{"compound": "CuPt-ordered InGaSb2", "method": "DFT-PBE", "volume [Å³/atom]": 33.3}
{"compound": "RuTiCN", "space_group": "P6_3mc", "system": "at p = 4 GPa", "method": "vdW-DF-cx", "calculated band gap [eV]": 0.00}
{"compound": "Hg-1223 (HgBa2Ca2Cu3O8)", "system": "ε_biax = +1.5% in the (100) plane", "method": "DFT-PBEsol", "density of states within about 0.4 eV of the Fermi level [states/eV per atom]": 0.147, "energy relative to the unstrained cell [meV/atom]": 3.031, "mean in-plane stress, positive in tension [GPa]": 2.359}
{"compound": "WGeSi", "space_group": "Cmcm", "system": "+1.6% uniaxial deformation along [100]", "method": "DFT (LDA)", "lattice constant a [Å]": 4.661, "lattice constant b [Å]": 7.943, "lattice constant c [Å]": 4.576, "density [g/cm³]": 11.16, "mean distance to the nearest neighbour [Å]": 2.610, "shortest distance from W to its first shell of neighbours [Å]": 2.615}
{"compound": "GaAlN2", "space_group": "Pmn2_1", "system": "ε_biax = +3% in the (100) plane", "method": "DFT-PBEsol", "lattice constant a [Å]": 3.096, "lattice constant b [Å]": 5.613, "lattice constant c [Å]": 5.245, "density [g/cm³]": 4.544, "mean distance to the nearest neighbour [Å]": 1.928, "shortest distance from N to its first shell of neighbours [Å]": 1.918}
{"compound": "Ga3AlAs4", "space_group": "P-4m2", "system": "+2% biaxial strain in the (001) plane", "method": "PBE0+D4", "calculated band gap [eV]": 1.86, "observed": "Ga0.75Al0.25As (alloy, F-43m): band gap = 1.81 eV (film, 300 K, direct, reflectivity)"}
{"compound": "In4PAs2Sb", "space_group": "Pm", "system": "ε_biax = +0.75% in the (001) plane", "method": "MACE-MPA-0 (machine-learned potential)", "energy relative to the unstrained cell [meV/atom]": 1.022, "mean in-plane stress, positive in tension [GPa]": 0.712}
{"compound": "HfZrSe4", "space_group": "C2/m", "system": "ε_biax = +1.5% in the (100) plane", "method": "rev-vdW-DF2", "energy relative to the unstrained cell [meV/atom]": 4.699, "mean in-plane stress, positive in tension [GPa]": 1.924}
{"compound": "CuAl2", "space_group": "Cmmm", "method": "DFT (LDA)", "volume [Å³/atom]": 13.8, "observed": "CuAl2 (I4/mcm): volume = 14.96 Å³/atom (diffraction)"}
{"compound": "CdZnO2", "space_group": "P-4m2", "system": "ε_biax = +1% in the (100) plane", "method": "DFT-PBEsol", "calculated band gap [eV]": 0.00}
{"compound": "Zn4HgTe5", "space_group": "Imm2", "method": "DFT (LDA)", "volume [Å³/atom]": 28.5}
{"compound": "In2AlAs3", "space_group": "P3m1", "method": "DFT-PBEsol", "shear modulus (Hill average) [GPa]": 30.06, "Young's modulus (Hill average) [GPa]": 77.37, "elastic constant C11 [GPa]": 106.3, "elastic constant C12 [GPa]": 40.33, "elastic constant C13 [GPa]": 34.09}
{"compound": "rock-salt InN", "space_group": "Fm-3m", "system": "on the lattice of HfN", "method": "DFT-PBEsol", "shear modulus (Hill average) [GPa]": 140.8, "Young's modulus (Hill average) [GPa]": 362.9, "elastic constant C11 [GPa]": 482.2, "elastic constant C12 [GPa]": 187.8, "elastic constant C44 [GPa]": 136.7}
{"compound": "A15 V3Pb", "method": "DFT (r2SCAN)", "remark": "doubtful: it includes the strain energy of another functional's geometry", "formation energy [eV/atom]": 0.18}
{"compound": "AuInBr4", "space_group": "P3m1", "method": "DFT (LDA)", "density of states within about 0.2 eV of the Fermi level [states/eV per atom]": 0.922}
{"compound": "zinc-blende GaSb", "space_group": "F-43m", "method": "PBEsol+D3(BJ)", "remark": "without LO-TO splitting", "highest zone-center phonon frequency [cm-1]": 232, "observed": "highest zone-centre phonon = 226 cm⁻¹ (by Raman scattering, on a bulk sample)"}
{"compound": "tetragonal ZrO2", "system": "ε_biax = +3.6% in the (001) plane", "method": "HSE06@PBE", "calculated smallest direct gap [eV]": 5.439, "observed": "ZrO2 (tetragonal, P42/nmc): smallest direct gap = 5.87 eV (film, nanostructure, 5 nm layers in Al2O3 nanolaminate, Al2O3 absorption subtracted, optical transmission and reflection)"}
{"compound": "GaAl2P2As", "space_group": "Imm2", "method": "HSE06@PBE", "calculated smallest direct gap [eV]": 2.393}
{"compound": "Ga3SbAs2", "space_group": "I-4m2", "method": "DFT-PBEsol", "remark": "without LO-TO splitting", "highest zone-center phonon frequency [cm-1]": 248}
{"compound": "TaNbN2", "space_group": "P-6m2", "system": "+1.8% shear, axes [1-100] and [0001]", "method": "DFT (r2SCAN)", "density of states within about 0.2 eV of the Fermi level [states/eV per atom]": 0.168, "mean Fermi velocity [10⁵ m/s]": 4.628}
{"compound": "Ba2ZnOsO6", "space_group": "Fm-3m", "system": "at p = 3 GPa", "method": "DFT (r2SCAN)", "volume [Å³/atom]": 13.0}
{"compound": "NbMo2", "space_group": "P-3m1", "system": "ε_biax = +3.6% in the (0001) plane", "method": "DFT-PBEsol", "lowest optical phonon at the zone centre (negative if imaginary) [cm⁻¹]": 177.3}
{"compound": "Hf3ZrO8", "space_group": "P-4m2", "method": "HSE06@PBE", "calculated band gap [eV]": 6.38}
{"compound": "spinel TiS2", "method": "GFN1-xTB (tight binding)", "Poisson's ratio (Hill average)": 0.246, "longitudinal speed of sound in a polycrystal [km/s]": 4.089, "transverse speed of sound in a polycrystal [km/s]": 2.372, "elastic Debye temperature [K]": 294.9, "observed": "TiS2 (P-3m1): Debye temperature = 234 K (calorimetric, from T^3 term, counting one atom per mole, low-temperature heat capacity)"}